crystal	space group	case	experiment	method	remark	result
purple plague (AuAl$_2$)	-	+2.4% (001) biaxial strain	-	HSE06	without LO-TO splitting	highest zone-center phonon frequency 282 cm⁻¹
Ti$_3$ZnAl$_2$	P4/mmm, No. 123	-	-	LDA	-	volume 15.0 Å³ per atom
A15 Ta$_3$Au	Pm-3n, No. 223	+1% uniaxial deformation along [001]	unstrained Ta3Au (Pm-3n): volume 17.78 Å³/atom (diffraction)	HSE12s	-	volume 17.8 Å³ per atom
CdBeSSe	P-4m2, No. 115	-	-	rev-vdW-DF2	-	calculated smallest direct gap 1.630 eV